Si5Ge3Sn2 (space group R3m), at 4 GPa
functional: r²SCAN+rVV10+SOC
computed band gap: 0.00 eV

CsLiZnSe$_{2}$ (space group I-4m2, tetragonal)
functional: ωB97X
computed band gap: 7.32 eV

MoRu2Cu (space group I4/mmm)
functional: optB86b-vdW
computed band gap: 0.00 eV

β1-Cu3Al (space group Fm-3m), +2% biaxial strain in the (111) plane
functional: HSE06
computed band gap: 0.00 eV

MgHf$_{2}$Pd$_{3}$ (space group P4/mmm, tetragonal)
functional: HSE06
computed band gap: 0.00 eV

orthorhombic LaYO3 (space group Pnma), +2.4% biaxial strain in the (001) plane
functional: r²SCAN+D3(BJ)-ATM
computed band gap: 4.95 eV

2H-AgInO$_{2}$
functional: HSE06
computed band gap: 1.67 eV
experiment: AgInO2 (α, delafossite, R-3m): band gap = 1.92 eV

CrAlF$_{6}$ (space group R-3, rhombohedral)
functional: HSE12s
computed band gap: 6.91 eV

NbAs (space group R3m, rhombohedral)
functional: HSE06
computed band gap: 0.00 eV
experiment: NbAs (I41md): band gap = 0 eV (a metal, no gap)

V$_{4}$In$_{3}$ (space group P6/mmm, hexagonal)
functional: HSE06
remark: not the ground state; doubtful
computed band gap: 0.00 eV

V$_{4}$AuC$_{2}$S (space group P-6m2, hexagonal)
functional: HSE06
computed band gap: 0.00 eV

InGa$_{2}$AlSb$_{2}$As$_{2}$ (space group Cm, monoclinic)
functional: HSE06
computed band gap: 0.84 eV